First-principles data

Compound	Space group	Case	Theory	Remark	Result	experiment
Sr3Ga2Cu2O5Se2	I4/mmm	+0.5% uniaxial strain along [100]	BEEF-vdW	-	mean atomic volume 15.8 A^3/atom	-
cubic TaCsO3	-	-	DFT-PBEsol	-	m_e* 0.39 m₀	-
C4H8Cl2N8Zn	P21/c, No. 14	under 6 GPa	PBEsol+D3	-	theoretical energy band gap 4.27 eV	-
Al5N3PAs	C222	-	AM05	-	DOS within ~0.4 eV of E_F 0.056 states/eV per atom	-
InGa2S3	C2/m	-	rev-vdW-DF2	-	E_form -0.64 eV per atom	-
TiMo2SiC4	P3m1, No. 156	-	PET-MAD-S 1.6 (machine-learned potential)	-	lowest optical phonon frequency at Γ (imaginary shown as negative) 83.49 1/cm	-
Ga5N3As2	R3m, No. 160	-	DFT-r2SCAN	-	mean atomic volume 15.5 A^3/atom	-
AuRb2Cs2Br2Cl	P2/m, No. 10	-	vdW-DF3-opt2	doubtful	m_e* 0.64 m₀	-
YRu	Pm-3m	-2.25% uniaxial strain along [111]	DFT-r2SCAN	-	cell length a 3.386 Å; crystal density 8.128 g/cm3; mean nearest-neighbour distance 2.872 Å; shortest center-to-vertex distance in the Y coordination polyhedron 2.872 Å; maximum distance from Y to its first-shell neighbors 2.953 Å; mean transverse strain ε_trans 0.849 %	-
TiVHf2S8	P-3m1	-	r²SCAN+D3(BJ)	-	mean atomic volume 20.3 A^3/atom	-
V4C2InSn	P-6m2, No. 187	-	MACE-MPA-0 (machine-learned potential)	-	lowest optical phonon frequency at Γ (imaginary shown as negative) 52.83 1/cm	-
PuCo2	Fd-3m	-	MACE-MPA-0 (machine-learned potential)	-	bulk modulus B_0 149 GPa	-
geikielite (TiMgO3)	-	-	DFT-PBEsol	-	mean atomic volume 10.2 A^3/atom	volume = 10.26 Å³/atom (diffraction)
Ti2Sr2Sb2OF2	I4/mmm, No. 139	-	DFT-r2SCAN	-	mean atomic volume 19.7 A^3/atom	-
C22F14	C2/m, No. 12	-	HSE06+D3	-	cell length a 8.977 Å; b lattice parameter 7.693 Å; lattice parameter c 13.33 Å; crystal density 1.933 g/cm3; mean nearest-neighbour distance 1.325 Å; lattice angle β of the conventional cell 98.24 deg	a = 8.956, b = 7.671, c = 13.26 Å (X-ray diffraction, on the paper's own axes)
BiMgRbCl6	P312, No. 149	under 3 GPa	r²SCAN0	-	lowest photon energy hν with α ≥ 10 μm⁻¹ 6.063 eV; reflectance R at λ = 589 nm 8.272 %; optical constant n at 589 nm 1.808; k (589 nm) 0.000; optical constant n at 193 nm 2.729; k (193 nm) 0.843	-
AgCu4CoSn2	Pmm2	-	DFT-PBEsol	-	magnetic moment 0.07 μB per atom	-
V4Ti3Hf5Zr4	I4mm, No. 107	-	PET-OMat-S (machine-learned potential)	-	lowest optical phonon frequency at Γ (imaginary shown as negative) -49.08 1/cm	-
Cs2AuI3Br2	P-1	-	GW (G0W0@r²SCAN)	-	theoretical energy band gap 0.95 eV	-
PbSrTe2	P4/mmm, No. 123	-	SG4	-	theoretical min. direct gap 1.055 eV	-
PtIrSi2	Pmc21, No. 26	-	DFT-HSE06	-	bulk modulus B_0 222 GPa	-
Cd4S3	R-3m	-	r²SCAN+SOC	doubtful: it includes the strain energy of another functional's geometry	E_form -0.54 eV per atom	-
In2TeSe	P3m1, No. 156	-	PBEsol+D3	-	mean atomic volume 30.6 A^3/atom	-
PbIn6Sr2	P-3m1, No. 164	-	DFT-r2SCAN	-	mean atomic volume 29.5 A^3/atom	-
CuRb2Po2	Ibam, No. 72	-	DFT-PBEsol	-	theoretical energy band gap 0.00 eV	-
LaIrGe2	Cmcm	-	DFT-PBEsol	-	Debye temperature (elastic) 262.0 K	-
Sn7Gd3	Cmmm, No. 65	-	DFT-PBEsol	-	cell length a 4.368 Å; b lattice parameter 26.28 Å; lattice parameter c 4.416 Å; crystal density 8.534 g/cm3; mean nearest-neighbour distance 3.090 Å	a = 4.46, b = 26.516, c = 4.382 Å (diffraction, on the paper's own axes)
InNiPd2	P4/mmm, No. 123	-	DFT-HSE06	-	mean atomic volume 15.3 A^3/atom	-
AlInAuCuTe4	I-4, No. 82	(110) plane strained biaxially by +1.6%	DFT-PBEsol	-	strain energy per atom 4.193 meV per atom; average of the two in-plane principal stresses (tension taken as positive) 1.423 GPa	-
Nb11Ta	Immm, No. 71	(010) plane strained biaxially by +1%	DFT-r2SCAN	-	maximum distance from Nb to its first-shell neighbors 2.886 Å; relative change in the (010) interplanar spacing -1.481 %	-
Pd3Fe	Pmmn, No. 59	parallel spins	DFT-r2SCAN	-	magnetic moment 1.08 μB per atom	Pd3Fe (Pm-3m): saturation moment per atom = 1.1 μB (magnetic induction)
HfLi2Cs2S4	C222, No. 21	-	PET-MAD-S 1.6 (machine-learned potential)	-	bulk modulus B_0 20 GPa	-